| compound | space group | system | lab value | functional | remark | result |
|---|---|---|---|---|---|---|
| S2Se2TaW | P3m1 | neutral W_Ta defect, 24-atom supercell | - | r²SCAN+rVV10 | - | electronic DOS in a window of about ±0.4 eV centered on the Fermi energy 0.261 states/eV per atom |
| (11-20)-oriented ordered ZnS0.5Te0.5 surface | R3m | 4.0 Å thick film | - | GGA-PBEsol | - | CBM depth below vacuum 3.1 eV |
| (0 0 1)-oriented Al4Cu surface | C2/m | 5.9 Å thick film | - | r²SCAN | - | electronic DOS in a window of about ±0.2 eV centered on the Fermi energy 0.379 states/eV per atom |
| ordered Ga0.75Al0.25As | Amm2 | P_As defect (next to 4 Ga), 1 of 16 replaced | - | PET-OMAD-S (machine-learned potential) | - | substitution energy E_sub -0.1 eV |
| (1 0 0)-oriented CoFePd surface | I4mm | 5.8 Å thick film | - | GGA-PBEsol | - | net spin moment 1.7 Bohr magnetons per atom |
| Ga4Al2N3P3 | P3m1 | neutral P interstitial, 36-atom cell | - | GGA-PBEsol | doubtful: the moment doesn't fit the electron count, so bands are partly filled on this k-mesh | net spin magnetisation per cell 0.775 Bohr magnetons; largest local spin magnetic moment μ_spin 0.147 Bohr magnetons |
| MnP-type PtGe | Pnma | - | formation enthalpy = -0.47 eV per atom (by direct synthesis calorimetry) | GGA-PBE | - | formation energy per atom -0.5 eV/atom |
| Au2S3Sn | Cc | - | - | r²SCAN | - | lattice parameter along the a axis 7.430 angstrom; cell length b 15.53 angstrom; lattice constant c 6.328 angstrom |